Compound & Space group & System & Functional & Remark & Result & measured \\
\hline
triclinic C$_4$H$_5$N$_3$O$_2$ & No. 1 & at 1 GPa & PET-OMat-S+D3(BJ) (machine-learned potential) & - & volume 8.9 A^3/atom & C4H5N3O2 (P1) at ambient pressure: volume 9.69 Å³/atom (105 K, diffraction) \\
cubic Yb$_3$InC (ytterbium indium carbide) & No. 221 & uniaxial [111] strain of -1% & r²SCAN & - & cell length a 4.970 Å; mass per unit volume 8.739 g/cc; average nearest-neighbor distance ⟨d$_{NN}$⟩ 2.688 Å; shortest bond length from Yb to its first coordination sphere 2.485 Å; distance from ytterbium to the furthest atom in its first coordination sphere 2.485 Å; mean strain normal to the load axis 0.288 % & - \\
tetragonal Hf$_2$GeSiO$_8$ & No. 115 & +1.5% biaxial strain parallel to (001), zero out-of-plane strain & GGA-PBEsol & - & harmonic average of the effective mass of holes over crystal directions 3.246 m_e; energy relative to the unstrained structure 6.551 meV/atom; mean in-plane stress σ$_∥$ (positive = tensile) 6.194 GPa & - \\
tetragonal MgC$_2$ (magnesium carbide) & No. 136 & +1.5% biaxial strain parallel to (110), zero out-of-plane strain & HSE & - & calculated lowest direct band-gap energy E$_{dir}$ 4.120 eV; energy relative to the unstrained structure 3.410 meV/atom; mean in-plane stress σ$_∥$ (positive = tensile) 2.882 GPa & - \\
CsHg & Pm-3m & - & r²SCAN & - & mass per unit volume 5.989 g/cc; average nearest-neighbor distance ⟨d$_{NN}$⟩ 3.916 Å; cell length a 4.522 Å; closest interatomic contact involving mercury 3.916 Å & CsHg (KHg type, triclinic, P-1): density 5.91 g/cm³ \\
Pb3As2O8 & C2/m & - & TM & doubtful & harmonic average of the effective mass of holes over crystal directions 1.818 m_e & - \\
monoclinic Mg$_2$Pb$_3$GeSn$_2$S$_8$ & No. 12 & - & PET-MAD-S 1.6 (machine-learned potential) & - & B$_0$ 60 GPa & - \\
monoclinic NbMoWSSe$_5$ & No. 8 & biaxial ε$_∥$ = +3.6%, (001) plane & r2SCAN+D3(BJ) & - & near-Fermi-level density of states (DOS, window half-width ≈ 0.2 eV) 0.298 states/eV per atom; energy relative to the unstrained structure 33.82 meV/atom; mean in-plane stress σ$_∥$ (positive = tensile) 7.212 GPa & - \\